{"compound": "In7PAs6", "space_group": "R3", "method": "WC", "remark": "doubtful: it includes the strain energy of another functional's geometry", "ΔE_f [eV/atom]": -0.2}
{"compound": "SnCoSr", "space_group": "Pnma", "method": "DFT-PBE", "unit cell dimension a [Å]": 7.957, "lattice parameter b [Å]": 4.800, "c [Å]": 7.249}
{"compound": "barium disulfide (BaS2)", "space_group": "C2/c", "experiment": "a = 9.299, b = 4.736, c = 8.993 Å (diffraction, on the paper's own axes), density 3.84 g/cm³ (YbS2 type, single crystal, X-ray density, X-ray diffraction)", "method": "DFT-PBEsol", "unit cell dimension a [Å]": 9.103, "lattice parameter b [Å]": 4.697, "c [Å]": 8.965, "ρ [g cm⁻³]": 3.948, "average distance from each atom to its closest neighbor [Å]": 2.445, "β (conventional cell) [deg]": 117.9}
{"compound": "SnGeSi6", "space_group": "Pm", "method": "DFT-r2SCAN", "theoretical bandgap energy [eV]": 0.4}